Relaxed structures from a DFT study of interstitial Mo in ZnSe (F-43m)

They can include metastable forms and reference structures, such as a clean host or a free molecule. Learned potentials proposed many of the starting structures, and made any amorphous part.

A periodic cell (MoSe64Zn64, charge +1, net moment 1 μB), relaxed in r2SCAN:
129
Lattice="-11.333 0 11.333 0 11.333 11.333 -11.333 11.333 0" pbc="T T T"
Zn -0.014 0.021 0.013
Zn -2.82 0.021 2.82
Zn -5.661 2.847 2.832
Zn -8.5 5.672 2.839
Zn -2.838 5.67 2.837
Zn -11.331 8.507 2.834
Zn -5.674 8.503 2.84
Zn -8.507 11.338 2.841
Se -7.083 7.082 4.25
Se -4.253 4.257 4.253
Se -9.912 9.912 4.253
Se -12.747 12.756 4.254
Zn -5.636 0.03 5.638
Zn -8.497 2.845 5.669
Zn -2.832 2.847 5.661
Zn -11.327 5.673 5.666
Zn -5.669 5.673 5.669
Zn -8.498 8.499 5.668
Zn -2.84 8.503 5.674
Zn -11.325 11.338 5.659
Zn -5.672 11.335 5.671
Se -7.083 4.252 7.083
Se -9.916 7.082 7.082
Se -4.249 7.082 7.084
Se -12.751 9.906 7.07
Se -7.083 9.914 7.083
Se -15.582 12.759 7.082
Se -9.899 12.764 7.074
Se -12.748 15.593 7.082
Zn -8.529 0.03 8.529
Zn -11.334 2.847 8.505
Zn -5.669 2.845 8.497
Zn -14.168 5.663 8.512
Zn -8.497 5.673 8.497
Zn -2.839 5.672 8.5
Zn -11.326 8.503 8.492
Zn -5.668 8.499 8.498
Zn -14.157 11.339 8.467
Zn -8.495 11.335 8.495
Zn -2.841 11.338 8.507
Zn -11.376 14.124 8.469
Zn -11.333 19.847 8.534
Zn -16.911 8.624 8.584
Zn -8.686 16.903 8.685
Se -9.913 4.257 9.914
Se -12.748 7.085 9.907
Se -7.082 7.082 9.917
Se -9.908 9.914 9.91
Se -4.253 9.912 9.914
Se -12.766 12.725 9.918
Se -18.418 12.759 9.917
Se -7.073 12.764 9.9
Se -15.585 15.585 9.915
Se -12.75 18.413 9.921
Se -15.536 9.947 9.963
Se -10 15.474 10.004
Zn -14.16 2.837 11.34
Zn -8.505 2.847 11.334
Zn -16.988 5.665 11.33
Zn -11.329 5.67 11.329
Zn -5.666 5.672 11.327
Zn -8.492 8.503 11.327
Zn -2.835 8.507 11.332
Zn -17.033 11.339 11.342
Zn -11.325 11.324 11.326
Zn -5.659 11.337 11.325
Zn -14.176 14.165 11.324
Zn -8.534 19.848 11.331
Zn -14.144 8.475 11.355
Zn -8.466 14.123 11.378
Zn -11.363 17.014 11.364
Se -12.75 4.264 12.749
Se -9.907 7.085 12.749
Se -18.43 9.905 12.747
Se -15.582 12.725 12.733
Se -4.253 12.757 12.747
Se -7.08 15.594 12.748
Se -15.578 18.413 12.749
Se -15.592 7.085 12.751
Se -12.749 9.917 12.751
Se -7.068 9.905 12.753
Se -9.915 12.725 12.768
Se -21.246 12.756 12.752
Se -18.418 15.593 12.752
Se -12.749 15.562 12.751
Se -9.919 18.414 12.751
Se -12.749 21.248 12.75
Zn -11.354 8.475 14.145
Zn -17.031 14.124 14.124
Zn -14.135 17.014 14.137
Zn -11.342 2.836 14.157
Zn -8.512 5.662 14.168
Zn -14.174 11.324 14.174
Zn -8.465 11.338 14.158
Zn -11.322 14.165 14.177
Zn -16.964 19.846 14.168
Se -9.961 9.947 15.538
Se -15.497 15.474 15.499
Se -12.75 7.085 15.593
Se -15.59 9.914 15.59
Se -12.732 12.725 15.583
Se -18.426 12.764 15.601
Se -7.079 12.759 15.584
Se -21.259 15.594 15.574
Se -9.913 15.585 15.586
Se -18.375 18.39 15.596
Se -12.748 18.415 15.579
Se -15.575 21.267 15.575
Zn -16.813 16.905 16.814
Zn -8.587 8.622 16.915
Zn -11.332 5.662 16.988
Zn -11.341 11.339 17.033
Zn -14.122 14.123 17.032
Zn -19.838 14.218 16.995
Zn -14.166 19.849 16.965
Se -12.747 9.905 18.43
Se -15.6 12.764 18.425
Se -9.916 12.759 18.419
Se -12.751 15.594 18.419
Se -18.416 15.706 18.417
Mo -18.416 18.448 18.416
Se -15.595 18.391 18.376
Se -18.415 21.307 18.417
Se -21.236 18.389 18.457
Zn -16.994 14.217 19.837
Se -12.752 12.757 21.246
Se -18.457 18.391 21.235
Se -15.574 15.596 21.258
Se -21.257 21.266 21.257

A periodic cell (MoSe64Zn64, charge +3, net moment 3 μB), relaxed in r2SCAN:
129
Lattice="-11.333 0 11.333 0 11.333 11.333 -11.333 11.333 0" pbc="T T T"
Zn -0.026 0.021 0.025
Zn -2.809 2.805 0.024
Zn -5.622 5.612 0.028
Zn -8.554 8.545 0.035
Zn -2.808 0.021 2.808
Zn -5.653 2.833 2.837
Zn -0.024 2.805 2.809
Zn -2.838 5.645 2.838
Zn -11.33 8.507 2.837
Zn -8.517 11.324 2.838
Zn -8.498 5.663 2.853
Zn -5.673 8.488 2.853
Se -4.253 4.244 4.254
Se -7.085 7.073 4.255
Se -9.915 9.905 4.252
Se -12.75 12.743 4.256
Zn -5.615 0.028 5.615
Zn -0.029 5.611 5.621
Zn -14.132 8.545 5.612
Zn -8.549 14.129 5.618
Zn -8.496 2.848 5.67
Zn -2.837 2.833 5.654
Zn -11.314 5.663 5.668
Zn -5.67 5.664 5.67
Zn -8.499 8.492 5.668
Zn -2.853 8.488 5.673
Zn -11.329 11.325 5.65
Zn -5.671 11.306 5.671
Se -7.083 4.245 7.084
Se -9.912 7.073 7.082
Se -4.254 7.073 7.086
Se -12.748 9.898 7.083
Se -7.083 9.901 7.084
Se -15.592 12.741 7.086
Se -9.907 12.739 7.085
Se -12.749 15.582 7.088
Zn -11.33 2.833 8.513
Zn -5.67 2.848 8.496
Zn -14.14 5.612 8.545
Zn -8.497 5.664 8.497
Zn -2.854 5.663 8.498
Zn -11.315 8.488 8.494
Zn -5.668 8.492 8.499
Zn -8.495 11.306 8.495
Zn -2.838 11.325 8.516
Zn -14.125 11.366 8.461
Zn -11.379 14.112 8.465
Zn -5.619 14.13 8.548
Zn -8.551 0.026 8.551
Zn -0.035 8.545 8.554
Zn -16.816 8.682 8.685
Zn -8.689 16.809 8.689
Se -9.913 4.244 9.913
Se -12.75 7.072 9.905
Se -7.081 7.073 9.913
Se -9.914 9.902 9.914
Se -4.251 9.905 9.915
Se -18.414 12.74 9.908
Se -12.751 12.733 9.927
Se -7.084 12.739 9.908
Se -15.581 15.571 9.918
Se -12.749 18.403 9.911
Se -15.478 10.005 10.022
Se -10.017 15.464 10.019
Zn -8.513 2.833 11.329
Zn -11.329 5.644 11.328
Zn -5.668 5.663 11.313
Zn -8.494 8.488 11.314
Zn -2.837 8.507 11.33
Zn -11.326 11.308 11.326
Zn -5.65 11.325 11.328
Zn -14.174 14.16 11.326
Zn -14.124 8.448 11.376
Zn -17.039 11.366 11.375
Zn -8.464 14.112 11.379
Zn -11.377 17.021 11.377
Se -9.905 7.073 12.75
Se -7.082 9.898 12.748
Se -21.244 12.743 12.75
Se -15.574 12.733 12.749
Se -9.91 18.403 12.75
Se -12.75 4.247 12.75
Se -15.595 7.072 12.751
Se -18.417 9.898 12.752
Se -12.75 9.91 12.75
Se -9.926 12.733 12.751
Se -4.255 12.743 12.75
Se -18.413 15.582 12.75
Se -12.75 15.561 12.75
Se -7.086 15.582 12.75
Se -15.589 18.403 12.751
Se -12.749 21.236 12.75
Zn -8.546 5.611 14.139
Zn -11.376 8.449 14.124
Zn -5.613 8.545 14.131
Zn -8.46 11.367 14.124
Zn -17.035 14.112 14.121
Zn -14.123 17.022 14.123
Zn -14.175 11.308 14.174
Zn -11.326 14.16 14.173
Se -10.021 10.006 15.478
Se -15.481 15.464 15.482
Se -12.75 7.073 15.595
Se -15.586 9.902 15.586
Se -18.415 12.739 15.593
Se -12.749 12.733 15.574
Se -7.085 12.741 15.592
Se -21.264 15.56 15.57
Se -9.918 15.571 15.582
Se -12.75 18.403 15.59
Se -15.567 21.257 15.567
Se -18.411 18.406 15.672
Zn -8.687 8.682 16.817
Zn -16.812 16.809 16.81
Zn -11.375 11.367 17.038
Zn -14.121 14.112 17.035
Se -12.751 9.898 18.417
Se -15.592 12.739 18.415
Se -9.907 12.74 18.414
Se -12.75 15.582 18.413
Se -18.417 15.658 18.416
Se -21.162 18.406 18.423
Mo -18.416 18.404 18.416
Se -15.671 18.407 18.411
Se -18.416 21.149 18.418
Se -12.749 12.743 21.245
Se -18.422 18.407 21.163
Se -15.569 15.56 21.265
Se -21.265 21.256 21.265

A periodic cell (MoSe27Zn27, charge +3, net moment 3 μB), relaxed in HSE06:
55
Lattice="-8.4998 0 8.4998 0 8.4998 8.4998 -8.4998 8.4998 0" pbc="T T T"
Zn -0.001 0.004 0.002
Zn -2.797 2.798 0.013
Zn -5.715 5.715 0.028
Zn -2.786 0.026 2.788
Zn -5.653 2.848 2.85
Zn -0.013 2.795 2.797
Zn -8.474 5.715 2.788
Zn -2.846 5.654 2.848
Zn -5.708 8.486 2.795
Se -4.25 4.245 4.253
Se -7.071 7.069 4.254
Se -9.924 9.921 4.256
Zn -8.5 8.499 5.596
Zn -5.714 0.025 5.715
Zn -8.49 2.797 5.705
Zn -2.848 2.848 5.654
Zn -5.655 5.654 5.656
Zn -0.026 5.715 5.716
Zn -2.795 8.489 5.706
Zn -11.157 5.851 5.845
Zn -5.849 11.157 5.85
Se -7.073 4.242 7.075
Se -4.249 7.069 7.074
Se -12.747 9.921 7.077
Se -9.925 12.74 7.077
Se -9.819 7.164 7.184
Se -7.167 9.815 7.175
Zn -5.705 2.796 8.488
Zn -8.5 5.581 8.502
Zn -2.786 5.715 8.476
Zn -11.408 8.499 8.502
Zn -5.588 8.499 8.502
Zn -8.5 11.399 8.502
Se -7.179 7.167 9.82
Se -9.828 9.815 9.832
Se -9.926 4.242 9.93
Se -12.749 7.068 9.931
Se -15.588 9.907 9.914
Se -4.25 9.922 9.928
Se -7.073 12.74 9.929
Se -9.909 15.585 9.912
Se -12.736 12.741 10.018
Zn -5.845 5.851 11.16
Zn -11.152 11.156 11.152
Zn -8.5 8.499 11.41
Se -10.015 12.744 12.739
Se -9.927 7.069 12.752
Se -7.075 9.921 12.751
Se -12.75 10.008 12.751
Se -15.483 12.741 12.765
Mo -12.749 12.746 12.751
Se -12.747 15.478 12.754
Se -12.761 12.744 15.487
Se -9.911 9.907 15.591
Se -15.589 15.585 15.593

A periodic cell (MoSe27Zn27, charge +2, net moment 2 μB), relaxed in HSE06:
55
Lattice="-8.4998 0 8.4998 0 8.4998 8.4998 -8.4998 8.4998 0" pbc="T T T"
Zn -2.795 0.037 2.799
Zn -0.007 2.805 2.812
Zn -5.662 2.853 2.84
Zn -8.506 5.699 2.808
Zn -2.845 5.662 2.839
Se -7.076 7.072 4.245
Se -4.25 4.247 4.253
Se -9.917 9.921 4.263
Zn -8.503 8.488 5.614
Zn -5.704 0.037 5.705
Zn -2.842 2.85 5.661
Zn -5.662 5.662 5.659
Zn -0.015 5.7 5.7
Zn -11.2 5.867 5.795
Zn -5.862 11.171 5.832
Se -7.076 4.232 7.07
Se -4.243 7.071 7.071
Se -12.742 9.922 7.085
Se -9.918 12.742 7.085
Se -9.824 7.127 7.179
Se -7.153 9.801 7.183
Zn -8.503 0.006 8.498
Zn -5.69 2.807 8.498
Zn -8.485 5.578 8.518
Zn -2.802 5.7 8.491
Zn -11.391 8.488 8.497
Zn -5.594 8.475 8.523
Zn -8.496 11.381 8.504
Se -9.819 9.8 9.844
Se -9.933 4.232 9.926
Se -12.759 7.072 9.926
Se -7.128 7.106 9.872
Se -15.591 9.91 9.911
Se -4.25 9.931 9.92
Se -7.08 12.754 9.922
Se -9.916 15.592 9.912
Se -12.709 12.711 9.971
Zn -11.164 11.167 11.142
Zn -5.764 5.821 11.251
Zn -14.189 8.515 11.315
Zn -8.479 8.475 11.403
Se -7.083 9.931 12.75
Se -12.754 10.017 12.746
Se -10.016 12.736 12.731
Mo -12.766 12.763 12.734
Se -9.931 7.072 12.757
Se -15.539 12.711 12.791
Se -12.722 15.58 12.778
Zn -11.32 8.52 14.18
Zn -8.518 11.317 14.18
Se -12.769 12.737 15.482
Se -9.915 9.91 15.586
Se -15.59 15.591 15.584
Zn -11.32 11.318 16.982
Zn -14.196 14.198 16.994

A periodic cell (MoSe27Zn27, charge +1, net moment 1 μB), relaxed in HSE06:
55
Lattice="-8.4998 0 8.4998 0 8.4998 8.4998 -8.4998 8.4998 0" pbc="T T T"
Zn -2.808 0.022 2.813
Zn -5.665 2.844 2.837
Zn -2.842 5.676 2.842
Se -7.069 7.078 4.232
Se -4.25 4.246 4.253
Se -9.915 9.921 4.256
Zn -8.519 8.468 5.614
Zn -5.69 0.022 5.692
Zn -2.837 2.844 5.666
Zn -5.66 5.676 5.661
Zn -11.246 5.774 5.749
Zn -8.497 14.18 5.7
Zn -5.85 11.222 5.85
Se -7.068 4.239 7.072
Se -9.874 7.083 7.129
Se -4.228 7.077 7.073
Se -12.747 9.921 7.086
Se -9.911 12.736 7.091
Se -7.152 9.787 7.161
Zn -8.503 0.026 8.499
Zn -8.499 5.596 8.503
Zn -11.392 8.469 8.483
Zn -5.605 8.468 8.523
Zn -14.167 11.333 8.511
Zn -8.5 11.344 8.502
Zn -11.3 14.181 8.506
Zn -5.701 14.183 8.496
Se -9.843 9.788 9.849
Se -9.93 4.239 9.934
Se -12.772 7.077 9.932
Se -7.122 7.084 9.879
Se -15.588 9.931 9.914
Se -4.249 9.922 9.921
Se -12.697 12.718 9.947
Se -7.087 12.738 9.914
Se -9.908 15.6 9.91
Zn -11.15 11.225 11.155
Zn -5.753 5.769 11.255
Zn -14.171 8.552 11.332
Zn -16.991 11.332 11.335
Zn -8.503 14.184 11.302
Zn -8.48 8.468 11.394
Se -9.942 12.721 12.7
Se -9.929 7.077 12.773
Se -7.082 9.921 12.751
Se -12.751 10.038 12.752
Se -15.556 12.717 12.805
Mo -12.751 12.784 12.751
Se -12.749 15.61 12.753
Zn -11.332 8.552 14.168
Zn -8.509 11.335 14.168
Se -9.914 9.933 15.587
Se -12.803 12.721 15.555
Se -15.592 15.6 15.593
Zn -11.334 11.336 16.99

A periodic cell (MoSe27Zn27), relaxed in HSE06:
55
Lattice="-8.4998 0 8.4998 0 8.4998 8.4998 -8.4998 8.4998 0" pbc="T T T"
Zn -5.669 2.837 2.833
Zn -11.327 8.492 2.834
Se -7.08 7.073 4.239
Se -4.25 4.245 4.252
Se -9.918 9.914 4.252
Zn -8.503 8.489 5.632
Zn -2.833 2.837 5.669
Zn -5.668 5.673 5.668
Zn -11.256 5.754 5.747
Zn -8.486 14.17 5.686
Zn -5.763 11.244 5.766
Se -7.074 4.231 7.077
Se -9.876 7.098 7.126
Se -4.235 7.072 7.081
Se -12.75 9.914 7.083
Se -7.12 9.851 7.128
Se -9.914 12.743 7.087
Zn -8.504 0.025 8.499
Zn -8.498 5.615 8.504
Zn -11.37 8.49 8.498
Zn -5.626 8.489 8.507
Zn -14.155 11.334 8.518
Zn -8.499 11.354 8.502
Zn -11.315 14.17 8.514
Zn -5.687 14.174 8.489
Se -9.923 4.231 9.929
Se -12.763 7.073 9.922
Se -7.118 7.099 9.883
Se -15.583 9.922 9.918
Se -9.874 9.852 9.88
Se -4.245 9.914 9.924
Se -12.724 12.747 9.915
Se -7.085 12.746 9.918
Se -9.909 15.596 9.91
Zn -11.238 11.245 11.234
Zn -11.333 5.673 11.334
Zn -5.742 5.754 11.262
Zn -14.17 8.521 11.332
Zn -16.981 11.335 11.349
Zn -8.516 14.173 11.317
Zn -8.494 8.489 11.374
Se -12.752 9.921 12.748
Se -9.918 12.751 12.724
Se -9.918 7.072 12.766
Se -7.079 9.914 12.756
Se -15.583 12.747 12.778
Mo -12.752 12.768 12.751
Se -12.747 15.595 12.755
Zn -11.333 8.522 14.166
Zn -8.52 11.338 14.154
Zn -14.169 16.993 14.174
Se -9.92 9.924 15.582
Se -12.777 12.751 15.589
Se -15.592 15.597 15.594
Zn -11.346 11.338 16.984

A periodic cell (MoSe27Zn27, charge +4), relaxed in HSE06 with forces of up to 0.25 eV/Å left:
55
Lattice="-8.4998 0 8.4998 0 8.4998 8.4998 -8.4998 8.4998 0" pbc="T T T"
Zn -2.576 0.327 2.58
Zn -5.656 2.892 2.847
Zn -2.839 5.636 2.839
Zn -5.701 8.419 2.803
Se -4.25 4.251 4.253
Se -7.089 7.024 4.25
Se -9.871 9.978 4.29
Zn -8.46 8.486 5.587
Zn -8.536 2.828 5.713
Zn -2.845 2.894 5.657
Zn -5.665 5.636 5.663
Zn -2.798 8.414 5.702
Zn -8.518 14.2 5.734
Zn -5.737 11.033 5.755
Zn -5.929 0.337 5.932
Zn -10.983 5.597 6.016
Se -7.097 4.247 7.089
Se -4.247 7.018 7.091
Se -12.714 9.982 7.133
Se -9.9 12.732 7.097
Se -9.834 7.2 7.169
Se -7.141 9.816 7.153
Zn -8.499 0.044 8.504
Zn -11.29 2.828 8.471
Zn -5.721 2.836 8.529
Zn -8.508 5.632 8.495
Zn -11.419 8.485 8.541
Zn -5.58 8.478 8.466
Zn -8.496 11.353 8.504
Zn -11.264 14.201 8.476
Zn -5.726 14.198 8.524
Se -7.173 7.192 9.828
Se -9.913 4.247 9.908
Se -12.752 7.024 9.916
Se -9.85 9.815 9.857
Se -15.564 9.896 9.937
Se -4.287 9.973 9.877
Se -7.092 12.735 9.909
Se -9.909 15.597 9.915
Se -12.662 12.723 10.075
Zn -6.038 5.569 10.963
Zn -8.476 2.831 11.281
Zn -11.25 11.031 11.26
Zn -8.478 14.197 11.274
Zn -8.537 8.478 11.418
Se -7.129 9.975 12.714
Se -10.069 12.727 12.668
Mo -12.756 13.15 12.744
Se -9.908 7.018 12.755
Se -12.746 9.847 12.755
Se -15.425 12.719 12.838
Se -12.729 15.415 12.767
Se -12.831 12.732 15.433
Se -9.935 9.892 15.569
Se -15.585 15.599 15.593

A periodic cell (MoSe27Zn27, charge +4, net moment 2 μB), relaxed in HSE06 with forces of up to 0.22 eV/Å left:
55
Lattice="-8.4998 0 8.4998 0 8.4998 8.4998 -8.4998 8.4998 0" pbc="T T T"
Zn -5.696 5.71 0.033
Zn -2.681 0.204 2.68
Zn -5.655 2.89 2.846
Zn -2.836 5.641 2.84
Zn -8.47 5.71 2.807
Zn -5.701 8.455 2.803
Se -4.249 4.258 4.253
Se -7.071 7.057 4.262
Se -9.904 9.946 4.282
Zn -8.481 8.493 5.597
Zn -8.501 2.801 5.723
Zn -2.844 2.89 5.658
Zn -5.663 5.641 5.665
Zn -0.028 5.709 5.698
Zn -2.798 8.457 5.703
Zn -5.824 0.206 5.822
Zn -5.808 11.1 5.817
Zn -11.088 5.772 5.91
Se -7.083 4.241 7.085
Se -4.255 7.057 7.074
Se -12.722 9.947 7.098
Se -9.916 12.758 7.085
Se -9.817 7.186 7.187
Se -7.166 9.822 7.174
Zn -8.498 0.012 8.503
Zn -11.278 2.803 8.501
Zn -5.724 2.797 8.496
Zn -8.502 5.606 8.5
Zn -2.802 5.71 8.473
Zn -11.408 8.493 8.521
Zn -5.588 8.492 8.484
Zn -8.499 11.402 8.502
Se -7.184 7.188 9.815
Se -9.829 9.822 9.834
Se -9.916 4.241 9.92
Se -12.741 7.057 9.932
Se -15.58 9.881 9.921
Se -4.277 9.95 9.905
Se -7.081 12.759 9.921
Se -9.925 15.568 9.93
Se -12.723 12.712 10.03
Zn -5.93 5.743 11.075
Zn -11.183 11.099 11.194
Zn -8.506 2.796 11.279
Zn -8.517 8.492 11.409
Se -9.926 7.057 12.746
Se -7.097 9.95 12.723
Se -10.025 12.721 12.729
Se -12.752 15.346 12.749
Se -12.748 9.982 12.753
Se -15.474 12.712 12.779
Mo -12.751 12.874 12.75
Se -12.773 12.721 15.474
Se -9.915 9.881 15.586
Se -15.572 15.568 15.577

A periodic cell (MoSe27Zn27, charge +6), relaxed in HSE06:
55
Lattice="-8.4998 0 8.4998 0 8.4998 8.4998 -8.4998 8.4998 0" pbc="T T T"
Zn -0.247 0.216 0.226
Zn -2.598 2.566 0.237
Zn -5.7 5.7 0.381
Zn -2.607 0.216 2.595
Zn -0.247 2.563 2.594
Zn -5.653 2.869 2.861
Zn -2.887 5.618 2.869
Zn -8.463 5.665 2.873
Zn -5.694 8.432 2.879
Se -4.27 4.237 4.257
Se -7.078 7.041 4.262
Se -9.918 9.883 4.319
Zn -2.882 2.864 5.641
Zn -10.951 5.701 5.636
Zn -5.691 10.94 5.647
Zn -5.686 0.41 5.655
Zn -8.476 2.869 5.679
Zn -5.676 5.642 5.662
Zn -0.413 5.702 5.669
Zn -8.457 8.431 5.65
Zn -2.9 8.441 5.675
Se -7.083 4.237 7.065
Se -4.275 7.045 7.061
Se -9.886 7.118 7.146
Se -12.704 9.94 7.136
Se -7.139 9.867 7.125
Se -9.954 12.691 7.118
Zn -2.891 5.669 8.447
Zn -5.657 8.442 8.439
Zn -5.702 2.865 8.456
Zn -8.468 5.618 8.451
Zn -11.32 8.517 8.521
Zn -8.527 11.309 8.505
Se -9.922 4.282 9.915
Se -7.163 7.13 9.86
Se -15.525 9.883 9.918
Se -9.934 9.926 9.904
Se -4.324 9.889 9.905
Se -12.723 12.692 9.881
Se -7.135 12.687 9.935
Se -9.925 15.492 9.912
Se -12.696 7.117 9.953
Zn -5.667 5.703 10.928
Zn -8.545 8.527 11.289
Zn -11.335 11.31 11.306
Se -9.976 7.13 12.671
Se -12.717 9.868 12.694
Se -7.159 9.948 12.675
Se -9.904 12.687 12.698
Se -15.522 12.809 12.817
Se -12.824 15.506 12.807
Mo -14.179 14.151 14.157
Se -9.933 9.889 15.506
Se -12.843 12.808 15.491
Se -15.533 15.506 15.51

A periodic cell (MoSe27Zn27, charge +5, net moment 1 μB), relaxed in HSE06:
55
Lattice="-8.4998 0 8.4998 0 8.4998 8.4998 -8.4998 8.4998 0" pbc="T T T"
Zn -0.229 0.198 0.208
Zn -2.619 2.591 0.214
Zn -5.69 5.683 0.317
Zn -2.629 0.197 2.612
Zn -0.231 2.589 2.613
Zn -5.662 2.867 2.863
Zn -2.888 5.633 2.866
Zn -8.467 5.656 2.871
Zn -5.688 8.436 2.878
Se -4.265 4.237 4.257
Se -7.083 7.044 4.26
Se -9.921 9.885 4.313
Zn -11.017 5.689 5.645
Zn -5.682 0.342 5.654
Zn -8.478 2.865 5.667
Zn -2.88 2.861 5.652
Zn -5.677 5.643 5.66
Zn -0.348 5.687 5.662
Zn -8.46 8.438 5.657
Zn -2.897 8.444 5.664
Zn -5.684 11.009 5.653
Se -7.088 4.237 7.064
Se -4.27 7.046 7.061
Se -9.898 7.111 7.133
Se -12.716 9.935 7.127
Se -7.127 9.871 7.116
Se -9.943 12.696 7.112
Zn -2.888 5.658 8.448
Zn -5.665 8.441 8.44
Zn -5.694 2.864 8.454
Zn -8.47 5.633 8.452
Zn -11.327 8.516 8.521
Zn -8.517 11.309 8.508
Se -9.925 4.284 9.913
Se -12.711 7.111 9.949
Se -7.147 7.119 9.866
Se -15.53 9.889 9.918
Se -9.931 9.922 9.906
Se -4.322 9.893 9.903
Se -12.732 12.697 9.88
Se -7.125 12.695 9.938
Se -9.926 15.495 9.911
Zn -5.675 5.684 10.994
Zn -8.535 8.522 11.291
Zn -11.342 11.31 11.306
Se -9.962 7.119 12.682
Se -12.727 9.871 12.702
Se -7.145 9.941 12.686
Se -9.913 12.695 12.706
Se -15.533 12.788 12.793
Se -12.799 15.531 12.784
Mo -14.181 14.167 14.157
Se -9.934 9.89 15.51
Se -12.83 12.79 15.518
Se -15.557 15.531 15.532

A periodic cell (MoSe27Zn27, charge +4, net moment 4 μB), relaxed in HSE06:
55
Lattice="-8.4998 0 8.4998 0 8.4998 8.4998 -8.4998 8.4998 0" pbc="T T T"
Zn -0.019 2.788 2.796
Zn -2.856 5.663 2.835
Zn -5.716 8.485 2.787
Se -4.261 4.218 4.242
Se -7.082 7.052 4.238
Se -9.934 9.899 4.243
Zn -5.667 5.663 5.646
Zn -8.511 8.488 5.589
Zn -2.852 2.836 5.651
Zn -0.035 5.699 5.708
Zn -2.809 8.489 5.692
Zn -11.167 5.831 5.834
Zn -5.865 11.143 5.845
Se -7.082 4.218 7.063
Se -4.255 7.052 7.062
Se -12.76 9.899 7.066
Se -9.934 12.722 7.067
Se -9.832 7.142 7.171
Se -7.179 9.793 7.165
Zn -5.707 2.789 8.483
Zn -8.511 5.581 8.491
Zn -2.794 5.699 8.467
Zn -11.416 8.488 8.49
Zn -5.603 8.489 8.492
Zn -0.011 8.494 8.491
Zn -2.816 11.291 8.497
Zn -8.511 11.379 8.491
Zn -5.729 14.199 8.515
Se -7.188 7.144 9.812
Se -9.839 9.793 9.821
Se -9.938 4.218 9.92
Se -12.765 7.052 9.92
Se -15.6 9.894 9.901
Se -4.259 9.899 9.917
Se -7.087 12.722 9.915
Se -9.919 15.571 9.899
Se -12.744 12.726 10.004
Zn -5.855 5.831 11.148
Zn -11.156 11.144 11.136
Zn -2.801 8.504 11.283
Zn -5.671 11.337 11.33
Zn -8.487 14.2 11.273
Zn -8.51 8.489 11.395
Se -9.939 7.052 12.746
Se -7.086 9.899 12.742
Se -12.762 9.991 12.74
Mo -12.761 12.725 12.741
Se -10.022 12.729 12.725
Se -12.758 15.459 12.743
Se -15.498 12.726 12.758
Zn -5.72 8.504 14.2
Zn -8.505 11.291 14.185
Se -12.776 12.729 15.48
Se -9.921 9.894 15.581
Se -15.602 15.571 15.583

A periodic cell (MoSe27Zn27, charge +6, net moment 2 μB), relaxed in HSE06 with forces of up to 0.24 eV/Å left:
55
Lattice="-8.4998 0 8.4998 0 8.4998 8.4998 -8.4998 8.4998 0" pbc="T T T"
Zn -5.733 5.713 0.036
Zn -8.495 8.49 0.005
Zn -2.541 0.377 2.543
Zn -5.658 2.907 2.841
Zn -8.468 5.71 2.77
Zn -2.833 5.659 2.836
Zn -5.706 8.396 2.798
Se -4.249 4.247 4.253
Se -7.098 7.011 4.262
Se -9.87 9.992 4.29
Zn -8.444 8.521 5.576
Zn -8.524 2.809 5.739
Zn -2.841 2.909 5.665
Zn -5.666 5.66 5.669
Zn -0.028 5.71 5.734
Zn -2.791 8.399 5.708
Zn -5.712 10.983 5.723
Zn -5.962 0.38 5.96
Zn -10.898 5.546 6.094
Se -7.111 4.257 7.11
Se -4.255 7.011 7.1
Se -12.716 9.994 7.133
Se -9.905 12.746 7.095
Se -9.836 7.249 7.166
Se -7.141 9.838 7.156
Zn -11.26 2.809 8.478
Zn -5.742 2.805 8.519
Zn -8.506 5.718 8.497
Zn -2.765 5.711 8.472
Zn -5.568 8.512 8.456
Zn -8.499 11.389 8.502
Zn -11.432 8.519 8.554
Se -7.164 7.236 9.838
Se -9.891 4.256 9.892
Se -12.74 7.012 9.906
Se -9.851 9.838 9.855
Se -15.569 9.866 9.933
Se -4.283 9.994 9.87
Se -7.091 12.745 9.912
Se -9.927 15.582 9.934
Se -12.686 12.718 10.111
Zn -6.132 5.487 10.873
Zn -8.487 2.802 11.264
Zn -11.286 10.981 11.284
Zn -8.549 8.514 11.428
Se -9.9 7.01 12.745
Se -7.133 9.995 12.715
Se -10.108 12.718 12.692
Se -12.748 9.767 12.754
Se -15.391 12.712 12.817
Mo -12.749 13.13 12.754
Se -12.747 15.38 12.76
Se -12.807 12.725 15.392
Se -9.925 9.863 15.577
Se -15.567 15.582 15.572

A periodic cell (MoSe27Zn27, charge +2, net moment 4 μB), relaxed in HSE06:
55
Lattice="-8.4998 0 8.4998 0 8.4998 8.4998 -8.4998 8.4998 0" pbc="T T T"
Zn -2.788 0.152 2.79
Zn -5.672 2.874 2.832
Zn -2.826 5.633 2.829
Zn -5.708 8.366 2.795
Se -4.249 4.248 4.253
Se -7.12 7.01 4.261
Se -9.875 9.982 4.263
Zn -8.505 8.496 5.602
Zn -5.713 0.152 5.712
Zn -2.829 2.873 5.671
Zn -5.675 5.633 5.674
Zn -11.268 5.971 5.739
Zn -2.79 8.364 5.711
Zn -5.756 11.038 5.761
Se -7.094 4.221 7.094
Se -4.257 7.008 7.121
Se -12.738 9.982 7.124
Se -9.904 12.761 7.096
Se -9.847 7.15 7.156
Se -7.151 9.819 7.157
Zn -8.499 0.007 8.502
Zn -8.501 5.605 8.501
Zn -11.402 8.496 8.497
Zn -5.596 8.495 8.506
Zn -8.5 11.379 8.502
Zn -11.286 14.18 8.54
Zn -14.203 11.33 8.55
Se -7.153 7.152 9.847
Se -9.846 9.819 9.85
Se -9.904 4.221 9.911
Se -12.74 7.01 9.885
Se -15.563 9.869 9.936
Se -4.261 9.983 9.881
Se -7.095 12.763 9.91
Se -9.933 15.626 9.933
Se -12.732 12.739 10.042
Zn -11.246 11.038 11.241
Zn -5.736 5.966 11.262
Zn -16.946 11.33 11.3
Zn -8.543 14.183 11.288
Zn -8.496 8.495 11.404
Se -9.877 7.008 12.746
Se -7.124 9.984 12.742
Se -10.045 12.742 12.735
Se -12.752 15.779 12.75
Se -12.747 9.727 12.755
Se -15.454 12.738 12.771
Mo -12.749 12.726 12.753
Zn -8.556 11.332 14.202
Zn -16.956 14.181 14.216
Se -12.765 12.742 15.463
Se -9.934 9.87 15.57
Se -15.565 15.625 15.571
Zn -11.298 11.332 16.951
Zn -14.213 14.181 16.964
